Compound & Space group & System & Theory & Mean atomic volume [Å3/atom] & measured \\
\hline
InTaO4 & Cmmm & +1.5% biaxial strain in the (001) plane & PET-OMAD-S+D3(BJ) (machine-learned potential) & 12.4 & unstrained InTaO4 (P2/c): volume 11.98 Å³/atom (diffraction) \\
monoclinic La6As2PSb3 & C2/m, monoclinic & - & GAM & 33.3 & - \\
triclinic LiCuGa2SeS3 & P1, triclinic & - & HSE06 & 20.2 & - \\
orthorhombic InB3P2As2 & Amm2, orthorhombic & - & r²SCAN & 16.2 & - \\